First-principles data

NaTl-type LiCd (Fd-3m)
functional: r²SCAN
volume per atom: 18.6 Å3/atom

S2Se2SnTi (P3m1), biaxially strained by +1% in the (0001) plane, cell otherwise fixed
functional: rVV10
remark: without LO-TO splitting
highest phonon wavenumber at q = 0 (without LO–TO splitting): 312 cm⁻¹

TiSiO4 (P-6m2)
functional: PBE
volume per atom: 20.9 Å3/atom

GeSi9Sn6 (R3m), uniaxial [11-20] strain of -1%
functional: GFN1-xTB (tight binding)
volume per atom: 26.0 Å3/atom

NbSiW (P-62m)
functional: PET-OMat-S (machine-learned potential)
second-order elastic constant C44: 129.6 GPa
Poisson's ratio from the Hill-averaged bulk and shear moduli: 0.287
polycrystalline longitudinal elastic wave velocity vl: 5.852 km s⁻¹
vt (polycrystal): 3.199 km s⁻¹
Debye temperature from elastic constants: 424.4 K

MoSSe3W (P3m1), shear strain of +4.5% between the [1-100] and [11-20] directions
functional: GW (G0W0@LDA)
remark: doubtful
calculated lowest direct bandgap: 1.393 eV

Cd7Se2Te5 (R3m), on the lattice of Hg7Se2Te5
functional: PBE
remark: doubtful: the gap is so narrow that the bands may be inverted
direction-averaged hole mass mh (harmonic mean): 0.114 m₀

α-germanium monosulfide, +1.2% (100) biaxial strain
functional: GLLB-SC
direction-averaged hole mass mh (harmonic mean): 0.528 m₀
lab value: unstrained GeS (orthorhombic layered, Pnma): hole mass = 1.59 m_e (along b, 77 K, ARPES)

Ca2HP (P-6m2), at 6 gigapascals
functional: CHGNet 0.3.0 (machine-learned potential)
volume per atom: 23.6 Å3/atom

Fe11Ni (P-6m2)
functional: PET-OMat-S (machine-learned potential)
lowest zone-centre optic mode frequency (negative when imaginary): 47.75 cm⁻¹

MgSe2Zn (P3m1), uniaxial [1-100] strain of -0.5%
functional: HSE06+SOC
calculated lowest direct bandgap: 2.489 eV

AgS4Br (I41/a)
functional: PET-OMat-S (machine-learned potential)
remark: doubtful: it relaxed to a cell whose proportions differ from the given one's by over 8%
volume per atom: 26.9 Å3/atom

AlBN2 (P3m1), -1% (0001) biaxial strain
functional: PBEsol
remark: without LO-TO splitting
highest phonon wavenumber at q = 0 (without LO–TO splitting): 1148 cm⁻¹

MoNbS4, two-dimensional (2D) nanosheet
functional: r²SCAN
density of states N(E) averaged over approximately EF ± 0.2 eV: 0.439 states/eV per atom

CSTi2 MAX phase, at 8 gigapascals
functional: WC
density of states N(E) averaged over approximately EF ± 0.2 eV: 0.248 states/eV per atom

PtP2 (platinum diphosphide) (P-3m1)
functional: r2SCAN+rVV10
density of states N(E) averaged over approximately EF ± 0.2 eV: 0.349 states/eV per atom

β-BiI (C2/m), +3% biaxial strain in the (001) plane
functional: HSE06
calculated band-gap energy: 0.83 eV
lab value: unstrained BiI (C2/m): band gap = 0.09 eV (ARPES)

Hf5N6Zr (P2/m), +1% (001) biaxial strain
functional: PBEsol
volume per atom: 11.5 Å3/atom

Hf3SnO8 (P-43m)
functional: LDA
calculated band-gap energy: 3.94 eV

Sn2GeSe6 (P-31m), +2.4% biaxial strain in the (0001) plane
functional: rev-vdW-DF2
volume per atom: 25.7 Å3/atom

Hf2NbO8Zr (Pmm2), +0.8% (001) biaxial strain
functional: PBEsol
remark: doubtful
density of states N(E) averaged over approximately EF ± 0.4 eV: 0.304 states/eV per atom

CdCl2 (cadmium(II) chloride), two-dimensional (2D) nanosheet
functional: PBEsol
mean nearest-neighbour distance: 2.623 Å
height difference Δz between the highest and lowest atoms: 2.868 Å
cell parameter a: 3.805 Å
mean distance between the chlorine site and the 3 closest atoms: 2.623 Å

TiHfCN (P4/mmm), +2% biaxial strain in the (001) plane
functional: PBE
remark: without LO-TO splitting
highest phonon wavenumber at q = 0 (without LO–TO splitting): 628 cm⁻¹

MnO6Ti2Zr (R3)
functional: LDA
remark: doubtful
density of states N(E) averaged over approximately EF ± 0.2 eV: 0.298 states/eV per atom
spin polarization P close to the Fermi level: -68.28 %
largest atomic spin magnetic moment: 4.168 μB

Cs3I4La3Si2 (Cc), +0.5% (001) biaxial strain
functional: PBE
cell parameter a: 10.30 Å
b: 14.59 Å
length of lattice vector c: 15.54 Å
ρ: 4.117 g/cm3
mean nearest-neighbour distance: 3.252 Å
minimum first-shell distance around I: 3.266 Å

C3GeSi4 (Cm)
functional: PBE
volume per atom: 12.9 Å3/atom

MoSe4W, two-dimensional (2D) nanosheet
functional: PBEsol
direction-averaged hole mass mh (harmonic mean): 0.534 m₀

L10 PdPt (P4/mmm), +0.75% (001) biaxial strain
functional: PET-OMat-S (machine-learned potential)
strain energy: 0.844 meV per atom
direction-averaged in-plane stress σip (positive for tension): 1.159 GPa

Al4B4N7As (Pmm2)
functional: r2SCAN+D3(BJ)
cell parameter a: 2.889 Å
b: 13.40 Å
length of lattice vector c: 5.151 Å
ρ: 2.699 g/cm3
mean nearest-neighbour distance: 1.606 Å

MoS2V (P-3m1)
functional: PBE
formation enthalpy: -0.61 eV/atom

La4P3Sb (Pm-3m)
functional: PBE
formation enthalpy: -1.44 eV/atom

hcp elemental silver
functional: PBE+rVV10L
remark: without LO-TO splitting
highest phonon wavenumber at q = 0 (without LO–TO splitting): 167 cm⁻¹